DFT results

Calculations on CsSbS<sub>2</sub> in P2<sub>1</sub>/c, no. 14 (r2SCAN+rVV10 optimized structure) with G₀W₀@PBE yield a theoretical min. direct gap of 3.11 eV.
With revPBE+D3, we obtain for Tl3CuNb2Se12 in P21/c (remark: D3 may have made this false) a theoretical min. direct gap of 0.97 eV.
With PBE0, we obtain for CuHg(SeO<sub>3</sub>)<sub>2</sub> in P2<sub>1</sub>/c, no. 14 (using the r²SCAN-relaxed structure) a theoretical min. direct gap of 4.64 eV.
With r2SCAN0, we obtain for Ba3Ta2Se9 in P21/c (on the r2SCAN+rVV10 structure) a theoretical min. direct gap of 2.78 eV. Measurements on Ba3Ta2Se9 (P21/c) find a band gap of 1.6 eV (monoclinic Ba3TM2Se9 type, powder, 298 K, UV-vis diffuse reflectance).
Calculations on NaCl-type BaSe (r2SCAN+rVV10 optimized structure) with G₀W₀@HSE06 yield a theoretical min. direct gap of 4.03 eV. As measured, it has a smallest direct gap of 3.66 eV (NaCl type, single crystal, 2 K, direct gap at X point).
With mBJ, we obtain for RbAuCl<sub>4</sub> in C2/c, no. 15 (r2SCAN+rVV10 optimized structure) a theoretical min. direct gap of 2.62 eV.
With B3LYP, we obtain for HoMnO<sub>3</sub> in P6<sub>3</sub>cm, no. 185 (remark: 4f levels left out) a theoretical min. direct gap of 2.90 eV. When HoMnO3 (P63cm) is measured, the optical gap is 1.35 eV (powder, absorption edge).
Calculations on α-LiAlSi<sub>2</sub>O<sub>6</sub> with HSEsol yield a theoretical min. direct gap of 7.69 eV.
Calculations on GdCd<sub>4</sub>O(BO<sub>3</sub>)<sub>3</sub> in Cm, no. 8 (using the r²SCAN-relaxed structure) with TASK yield a theoretical min. direct gap of 3.88 eV.
With LAK, we obtain for Na<sub>2</sub>Ti<sub>3</sub>O<sub>7</sub> in P2<sub>1</sub>/m, no. 11 (using the r²SCAN-relaxed structure) a theoretical min. direct gap of 3.72 eV. In the lab, Na2Ti3O7 (P21/m) shows an optical gap of 3.7 eV (pristine, undoped, UV-vis diffuse reflectance).
Calculations on wolframite-type MgMoO<sub>4</sub> in P2/c, no. 13 with PBE0 yield a theoretical min. direct gap of 4.85 eV. In experiments on MgMoO4 (C2/m), the band gap is 4.97 eV (single crystal, optical absorption edge).
With HSEsol, we obtain for cubic TiBr<sub>4</sub> a theoretical min. direct gap of 4.02 eV.
Calculations on Ba(IO<sub>3</sub>)<sub>2</sub>·H<sub>2</sub>O in C2/c, no. 15 with HSE06+D3 yield a theoretical min. direct gap of 5.29 eV.
Calculations on FePS<sub>3</sub> in C2/m, no. 12 with PBE0 yield a theoretical min. direct gap of 3.45 eV.
Calculations on sulvanite-type Cu<sub>3</sub>NbSe<sub>4</sub> with LAK yield a theoretical min. direct gap of 2.02 eV. As measured, it has a smallest direct gap of 2.45 eV (powder, optical absorption).
Calculations on Sr2InNbO6 in P21/c with hybrid DFT (HSE06) yield a theoretical min. direct gap of 5.50 eV.
With r2SCAN+U, we obtain for GdFe<sub>3</sub>(BO<sub>3</sub>)<sub>4</sub> in R32, no. 155 a theoretical min. direct gap of 2.69 eV.
With PBE0, we obtain for perovskite KCuF<sub>3</sub> in I4/mcm, no. 140 a theoretical min. direct gap of 5.41 eV.
Calculations on CsInCl3 in I4/m with SCAN yield a theoretical min. direct gap of 2.45 eV. In experiments on CsInCl3 (I4/m), the optical gap is 3.0 eV (charge-ordered distorted double perovskite, 300 K, optical absorbance).
With revTPSS, we obtain for Nb<sub>3</sub>Se<sub>5</sub>Cl<sub>7</sub> in P2<sub>1</sub>/m, no. 11 (remark: it relaxed far from the starting structure) a theoretical min. direct gap of 1.15 eV. Experimentally, it has a band gap of 1.49 eV (monoclinic, 300 K).
Calculations on TlSe-type TlInSe<sub>2</sub> (r2SCAN+rVV10 optimized structure) with PBEsol-1/2 yield a theoretical min. direct gap of 2.00 eV. When it is measured, the smallest direct gap is 1.36 eV (TlSe type, single crystal, forbidden direct transition fit, optical absorption).
Calculations on Ca<sub>5</sub>(BO<sub>3</sub>)<sub>3</sub>F in Cm, no. 8 (using the r²SCAN-relaxed structure) with QSGW with the vertex yield a theoretical min. direct gap of 8.62 eV.
Calculations on Bi<sub>2</sub>Ge<sub>3</sub>O<sub>9</sub> in P6<sub>3</sub>/m, no. 176 with r2SCAN0 yield a theoretical min. direct gap of 5.84 eV.
With hybrid DFT (HSE06), we obtain for Ba<sub>2</sub>Cu<sub>3</sub>O<sub>4</sub>Cl<sub>2</sub> in I4/mmm, no. 139 a theoretical min. direct gap of 3.23 eV.